Calculated properties

When BaSn3 (P63/mmc) is calculated with r²SCAN, the density ρ is 6.34 g cm⁻³, the energy relative to competing phases is 29 meV per atom, the E_coh is 3.45 eV per atom and the electronic DOS g(E_F) is 0.40 per eV per atom. We ran r²SCAN on MgNbB4 (P6/mmm) and found that its E_f is -0.51 eV per atom. When rubidium dibromoiodate (Pnma) is calculated with r²SCAN+rVV10, the static k value is 7.3. We ran r²SCAN on BaMgS2 (Cmc21) and found that its electronic contribution to the dielectric constant from r2SCAN is 4.41. When KCuIn2S4 (I-4) is calculated with r²SCAN, the total magnetic moment per atom is 0.00 Bohr magnetons per atom. We ran r²SCAN+rVV10 on LaRhH5 (Immm) and found that its transport spin polarisation P_t (negative for minority spin) is 0.0 %, its v_F (rms) is 8.34 10⁵ m/s, its minimum directional plasma frequency is 0.51 eV, its resistivity × mean free path (ρλ) is 32.4 10⁻¹⁶ Ω m², its minimum ρλ over the transport axes is 11.0 10⁻¹⁶ Ω m² and its plasma frequency along the direction where it is highest is 6.10 eV. We ran r²SCAN on CaY2H4O2 (P-3m1) and found that its E_f is -1.86 eV per atom. We ran HSE06 on indium tribromide (C2/m) and found that its calculated minimum vertical gap between the valence and conduction bands is 3.76 eV. We ran PBEsol on K3RhAs (P4/nmm) (wavelength: 633, thickness: 10) and found that its CIELAB b* is 4, its C* is 6, its solar absorptance of a flat surface is 48 %, its visible light transmission (VLT) at 10 nm film thickness is 65 %, its bandwidth of hyperbolic dispersion is 0.00 eV and its reflectance difference between polarizations at 633 nm is 14 points. We ran r²SCAN on AlB3 (R-3m) and found that its density ρ is 2.73 g cm⁻³, its energy relative to competing phases is 105 meV per atom, its E_coh is 5.49 eV per atom and its electronic DOS g(E_F) is 0.21 per eV per atom. When Sr3GeO (Pnma) is calculated with HSE06, the total magnetic moment per atom is 0.00 Bohr magnetons per atom. When LuY2C6 (I4/mmm) is calculated with PBE, the average volume per atom is 13.6 Å³ per atom. When rocksalt scandium monosulphide is calculated with linear response in PBEsol, the electron-phonon coupling parameter λ_el-ph is 0.73. Experiment gives it an electron–phonon coupling constant of 0.61 (rocksalt, ceramic, by McMillan's formula, specific heat with McMillan formula). When A15 Ti3Hg (Pm-3n) is calculated with r²SCAN, the density ρ is 8.28 g cm⁻³ and the electronic DOS g(E_F) is 0.82 per eV per atom. We ran PBEsol on Na3PS4 (I-43m) and found that its maximum longitudinal piezoelectric constant e_33 is 1.04 C/m², its d_h is 0.0 pC/N, its largest squared coupling factor of the longitudinal thickness mode is 27.5 % and its maximum thickness-shear electromechanical coupling coefficient k² is 78.8 %. We ran r²SCAN+rVV10 on sodium trifluoroberyllate (C2/c) and found that its E_f is -3.31 eV per atom. When LiVPO4 (P4122) is calculated with r²SCAN, the density ρ is 3.92 g cm⁻³, the energy relative to competing phases is 61 meV per atom and the E_coh is 5.46 eV per atom. We ran r²SCAN on Cs2SnF4 (Cmcm) and found that its E_f is -2.72 eV per atom. When CaGeN2 (I-42d) is calculated with r²SCAN, the electronic contribution to the dielectric constant is 5.19, the lowest Γ-point optical vibrational wavenumber is 145 cm-1 and the highest optical phonon frequency for q → 0 including the nonanalytic term is 822 cm-1. When AgAsS2 (C2/c) is calculated with r²SCAN, the density ρ is 4.97 g cm⁻³ and the E_coh is 3.05 eV per atom. Measurements on AgAsS2 (smithite, C2/c) find a density of 4.9 g/cm³. We ran r²SCAN+rVV10 on Li2GeTe2 (P-3m1) and found that its lowest Γ-point optical vibrational wavenumber is 22 cm-1 and its highest optical phonon frequency for q → 0 including the nonanalytic term is 339 cm-1. When Li5La2Y (P4/mmm) is calculated with r²SCAN, the max. atomic moment is 0.52 μ_B, the saturation magnetisation μ_0M_s is 0.09 T, the magnitude of the spin polarization at the Fermi level is 4 % and the energy of the lowest non-ferromagnetic order relative to the ferromagnetic state is 2.3 meV per magnetic atom. When KCl3·2H2O (P-1) is calculated with r²SCAN, the maximum phonon frequency ω_max at the Gamma point (no NAC) is 3772 cm-1, the wavenumber of the most intense Raman band in the 120–400 cm⁻¹ region is 261 cm-1, the differential Raman cross-section per unit volume of the most intense peak between 120 and 400 cm⁻¹ is 10288.6 10⁻⁹ per cm and steradian, the total Raman scattering efficiency in the 120–400 cm⁻¹ range (excluding LO modes) is 10464.7 10⁻⁹ per cm and steradian and the Raman area ratio A_peak/A_total (strongest peak within 120–400 cm⁻¹ over full spectrum) is 75 %. We ran r²SCAN on Pd2PtAg (Cmmm) and found that its density ρ is 13.87 g cm⁻³, its energy relative to competing phases is -8 meV per atom, its E_coh is 4.25 eV per atom and its electronic DOS g(E_F) is 1.02 per eV per atom.